Calculated properties

Task: estimate the GW (G₀W₀@PBE) result for TiSiO4 (Cmmm).
Answer: calculated band-gap energy 2.87 eV

Q: What does PBE give for ordered Ga0.5Al0.5As (C222) ((010) in-plane biaxial strain of +3%)?
A: The total energy per atom referenced to zero strain is 13.17 meV/atom and the average in-plane stress (tensile positive) is 2.873 GPa.

Q: What does MS2 give for HfWMo2N4 (P3m1) (P = 7.5 GPa)?
A: The D(E) averaged from about 0.2 eV below to about 0.2 eV above EF is 0.341 states/eV per atom.

Q: What does PBE give for LiC (Immm) ((100) in-plane biaxial strain of -0.75%)?
A: The unit-cell parameter a is 3.635 Å, the lattice constant b is 4.793 Å, the length of lattice vector c is 5.326 Å, the density is 1.357 g/cm^3, the ⟨dNN⟩ is 1.718 Å and the shortest Li nearest-neighbour distance is 2.178 Å.
As measured, LiC (Immm) has a = 3.652, b = 4.831, c = 5.434 Å (diffraction, on the paper's own axes). As measured, unstrained LiC (orthorhombic, Immm) has a density of 1.31 g/cm³ (X-ray).

Q: What does MACE-MPA-0 (machine-learned potential) give for K2AgCoF6 (Fm-3m)?
A: The polycrystalline P-wave velocity is 3.742 km/s, the transverse elastic wave velocity in the polycrystal is 1.848 km/s and the Debye temperature from elastic constants is 243.8 K.

Task: estimate the PET-MAD-S 1.6 (machine-learned potential) result for ordered Si0.5Ge0.25Sn0.25 (P-6m2) ((0001) in-plane biaxial strain of +1.2%).
Answer: total energy per atom referenced to zero strain 3.086 meV/atom and average in-plane stress (tensile positive) 1.667 GPa

Task: estimate the r2SCAN result for GeSc2SeTe3 (Imm2).
Answer: effective mass of electrons 0.49 mₑ

Q: What does HSE06 give for TiO2 (Fd-3m) (-0.8% uniaxial strain along [001])?
A: The calculated lowest direct band-gap energy E_dir is 4.748 eV.
Measurements on unstrained TiO2 (anatase, I41/amd) find a smallest direct gap of 3.5 eV.